Simulation summary

Formula & Symmetry & Case & Theory & Calculated E$_{gap}$ [eV] & measured \\
\hline
α-plumbous oxide & P4/nmm & +0.8% axial strain in the [100] direction & HSE06 hybrid DFT & 1.91 & PbO (P4/nmm): band gap = 1.94 eV (an indirect gap, at 300 K, by optical absorption, on a single crystal) \\
In$_{3}$SbSeS & Cmcm & - & DFT (PBEsol) & 0.00 & - \\
TaNb$_{2}$Mo$_{5}$ & I4/mmm & under biaxial strain of -0.5% in the (001) plane & HSE12+SOC & 0.00 & - \\
MgCdZn2O4 & I-4m2 & +1% biaxial strain in the (001) plane & M06-2X & 5.69 & - \\
A15 V$_{3}$Sn & Pm-3n & -1.5% [110] uniaxial strain, lateral dimensions fixed & HSE06 hybrid DFT & 0.00 & unstrained V3Sn (A15, Pm-3n): band gap = 0 eV (a metal, no gap) \\
NaAg$_{2}$GaCl$_{6}$ & R3 & - & RS-DDH & 4.64 & - \\
Pb$_{3}$P$_{4}$ & P-43m & - & r2SCAN meta-GGA & 0.20 & - \\
Cu$_{2}$ZnSnS$_{2}$Se$_{2}$ & Fmm2 & - & HSE06 hybrid DFT & 0.91 & - \\
Ti2RhPtGa2 & P-6m2 & +2.4% biaxial strain in the (0001) plane, other dimensions held & HSE06 hybrid DFT & 0.00 & - \\
CaB$_{2}$HfO$_{6}$ & R-3c & - & TASK & 6.61 & - \\
Rb$_{3}$AlH$_{6}$ & Fm-3m & - & HSE06 hybrid DFT & 3.77 & - \\
TaRu$_{3}$AlZn & I4/mmm & - & HSE06 hybrid DFT & 0.00 & - \\
Mg5S4Te & I-4m2 & - & HSE06 hybrid DFT & 2.52 & - \\
Li$_{4}$Sr$_{3}$Sn$_{2}$N$_{6}$ & C2/m & - & HSE06 hybrid DFT & 2.56 & - \\
CsNdSe$_{2}$ & R-3m & lattice fixed to that of CsNdS$_{2}$ & DFT (PBEsol) & 0.00 & - \\
BaCd2O3 & P-3m1 & - & HSE06 hybrid DFT & 1.95 & - \\